Calculated properties

| formula | space group | case | theory | remark | result | measured |
|---|---|---|---|---|---|---|
| ordered Si0.5Ge0.125Sn0.375 | Pmm2 | - | PBEsol | - | V/N 25.3 Å^3/atom | - |
| K4Ba4As3P | P-43m | - | r2SCAN | - | highest Gamma-point phonon wavenumber of the calculated cell 175.1 cm-1; mixing enthalpy with respect to F-43m KBaP and F-43m KBaAs 1.020 meV per atom | - |
| InOF | P21/c | - | LDA | doubtful: it includes the strain energy of another functional's geometry | E_f -2.28 eV/atom | - |
| PtZn3 | P6_3/mmc | - | PBEsol | - | bulk modulus B0 149 GPa | - |
| Al2BP3 | P3m1 | +3% uniaxial strain along [0001] | rSCAN | - | V/N 17.9 Å^3/atom | - |
| MnAlF5 | Immm | - | PBEsol+DMFT | - | calculated bandgap energy 6.66 eV | - |
| ordered Ga0.25Al0.75As | P-43m | - | revTPSS | - | V/N 22.9 Å^3/atom | - |
| Ti2BP | P6_3/mmc | - | PBEsol | - | bulk modulus B0 169 GPa | - |
| GeTiO3 | R-3 | - | HSE06 | doubtful: it relaxed to a cell whose proportions differ from the given one's by over 8% | calculated bandgap energy 2.39 eV | - |
| Ti2Au | I4/mmm | - | AM05 | - | bulk modulus B0 148 GPa | - |
| ZnIn4P4S | R3m | - | PBEsol | - | CBM effective mass 0.06 m₀ | - |
| Cd2As2O7 | C2/c | - | r2SCAN+rVV10 | doubtful | hole effective mass mh* harmonically averaged over directions 1.573 m₀ | - |
| Rb2K3AgO2Te | Pmm2 | +2% biaxial strain in the (100) plane | r2SCAN | - | V/N 32.5 Å^3/atom | - |
| TaSnSe2 | P-6m2 | -0.75% uniaxial strain along [1-100] | rev-vdW-DF2 | - | V/N 24.0 Å^3/atom | - |
| NaLiZrSe3 | C2/m | +0.8% biaxial strain in the (001) plane | HSE06 | - | calculated bandgap energy 1.95 eV | - |
| anatase (TiO2) | - | +0.8% uniaxial strain along [001] | PET-OMAD-S (machine-learned potential) | - | V/N 11.3 Å^3/atom | unstrained TiO2 (I41/amd): volume 11.36 Å³/atom (diffraction) |
| WNbC2 | Amm2 | on the lattice of WMoC2 | AM05 | - | N(E) within ~0.2 eV of EF 0.582 states/eV per atom | - |
| La2NiPd3As4 | C222 | - | PET-OMat-S (machine-learned potential) | - | V/N 19.3 Å^3/atom | - |
| AlSe | Fm-3m | - | LDA | - | V/N 19.3 Å^3/atom | - |
| chalcopyrite CuAlS2 | I-42d | +1% uniaxial strain along [001] | r2SCAN+D3(BJ) | - | V/N 18.1 Å^3/atom | unstrained CuAlS2 (I-42d): volume 18.38 Å³/atom (diffraction) |
| In2Al2PAs3 | P-4m2 | +1% biaxial strain in the (110) plane | HSE12 | without LO-TO splitting | highest optical phonon frequency at Γ 380 cm-1 | - |
| Rh2ZnB2 | I4/mmm | - | WC | - | N(E) within ~0.2 eV of EF 0.245 states/eV per atom | - |
| Ba2SrSnSe3S | Pm | - | PET-MAD-S 1.6 (machine-learned potential) | - | E_f -1.89 eV/atom | - |
| InGa3Al4N8 | R3m | - | r2SCAN | - | E_f -1.01 eV/atom | - |
| BaSrCa2Pt | P4/mmm | - | PBEsol | - | bulk modulus B0 27 GPa | - |
| Hf3MoN4 | Pmm2 | - | PET-OMAD-S (machine-learned potential) | without LO-TO splitting | highest optical phonon frequency at Γ 625 cm-1 | - |
| CaAgSn | C2 | - | MS2 | - | N(E) within ~0.4 eV of EF 0.324 states/eV per atom | - |
| Ti2Ru3AgAl2 | I-4m2 | - | LDA | - | N(E) within ~0.2 eV of EF 0.412 states/eV per atom | - |
| InGaAs2 | P4/nmm | - | HISS | doubtful | N(E) within ~0.4 eV of EF 0.300 states/eV per atom | - |
| InGaBP3 | P3m1 | -1% uniaxial strain along [0001] | GW (G0W0@PBEsol) | - | calculated minimum direct energy gap 0.694 eV | - |
| VFe4AlSi2 | R-3m | -2.25% biaxial strain in the (10-10) plane, other dimensions held | HSE06 | without LO-TO splitting | highest optical phonon frequency at Γ 439 cm-1 | - |
| K2CdBr2Cl2 | C2/m | - | PBEsol | - | E_f -1.56 eV/atom | - |